DFT results

crystal	space group	functional	volume [Å³ per atom]	observed
monoclinic ordered AlAs$_{0.25}$P$_{0.75}$	Pm	DFT-PBE	22.2	-
claudetite (As$_{2}$O$_{3}$)	-	PBE+D3(BJ)	15.6	volume = 15.41 Å³/atom (diffraction)
orthorhombic ordered Al$_{0.5}$Ga$_{0.5}$P$_{0.75}$As$_{0.25}$	Amm2	PET-MAD-S 1.6+D3(BJ) (machine-learned potential)	20.7	-
CsI3	Pnma	DFT-r2SCAN	50.0	volume = 47.45 Å³/atom (diffraction)
AgCuS	Cmcm	DFT-PBEsol	17.6	volume = 18.00 Å³/atom (diffraction)
orthorhombic TlIn intermetallic	Imma	DFT-PBE	28.9	-
trigonal ordered Ga$_{0.5}$Al$_{0.5}$As	P3m1	DFT-r2SCAN	22.8	-
Ge	Ia-3	Tersoff (force field)	21.0	Ge (Fd-3m): volume = 22.64 Å³/atom (298 K, diffraction)